Simulation summary

GGA-PBEsol gives RbN3 (P4/mmm) ((100)-plane biaxial strain: +3%) (remark: without LO-TO splitting) a highest zone-center phonon frequency of 2153 cm-1. Measurements on unstrained RbN3 (I4/mcm) find a highest zone-centre phonon of 2008 cm⁻¹ (infrared).
r²SCAN gives SrCd2Si2 (P-3m1) a volume of 25.4 Å³/atom.
Vashishta (force field) predicts that 3C-SiC (uniaxial strain ε = +1% along [110]) has an energy relative to the unstrained cell of 1.059 meV/atom and a uniaxial stress, positive in tension of 3.263 GPa.
GGA-PBEsol gives zinc-blende ZnO (under uniaxial strain of -4.5% in the [111] direction, other dimensions fixed) a mean distance to the nearest neighbour of 1.941 Å, a shortest distance from O to its first shell of neighbours of 1.941 Å and a longest distance from O to its first shell of neighbours of 1.947 Å.
GGA-PBEsol gives Ta3TiC4 (P4/mmm) a formation energy of -0.78 eV/atom.
GGA-PBEsol predicts that Hf3MoAl2N2 (P3m1) has a volume of 14.8 Å³/atom.
PET-OMAD-S (machine-learned potential) predicts that hcp Sc has a volume of 23.6 Å³/atom. When Sc (P63/mmc) is measured, the volume is 24.97 Å³/atom (diffraction).
r²SCAN predicts that ScGaN2 (P3m1) (+2% biaxial strain in the (0001) plane, other dimensions held) has an energy relative to the unstrained cell of 11.63 meV/atom and a mean in-plane stress, positive in tension of 7.035 GPa.
GGA-PBEsol predicts that TiTaCN (P3m1) has an elastic constant C13 of 149.9 GPa, an elastic constant C33 of 612.0 GPa, an elastic constant C44 of 109.5 GPa, a Drude plasma energy (mean over directions) of 4.065 eV, a Drude plasma energy (in the basal plane) of 3.392 eV and a Drude plasma energy (along c) of 5.154 eV.
GGA-PBEsol predicts that CdCSe3 (R-3c) (remark: without LO-TO splitting) has a highest zone-center phonon frequency of 782 cm-1.
GGA-PBEsol predicts that Ni3Si (Pm-3m) (uniaxial strain ε = -0.8% along [111]) has a volume of 10.3 Å³/atom.
GFN1-xTB (tight binding) predicts that zinc-blende SiGe (F-43m) (at 1.5 GPa) has a mean electron effective mass of 0.30 m_e.
GGA-PBEsol gives zinc-blende CdTe a mean lattice thermal conductivity at 300 K of 6.366 W/(m K) and a mean lattice thermal conductivity at 300 K with a single isotope of each element of 6.529 W/(m K). As measured, CdTe (F-43m) has a thermal conductivity of 7.5 W/(m K) (300 K).
GGA-PBEsol gives In3P2Sb (I-4m2) a formation energy of -0.12 eV/atom.
GGA-PBEsol predicts that CaPbS2 (P4/mmm) has a bulk modulus of 61 GPa.
optB86b-vdW gives B32 LiGa a shear modulus (Hill average) of 27.66 GPa, a Young's modulus (Hill average) of 68.55 GPa, an elastic constant C11 of 61.73 GPa, an elastic constant C12 of 34.76 GPa, an elastic constant C44 of 44.57 GPa and a Poisson's ratio (Hill average) of 0.239.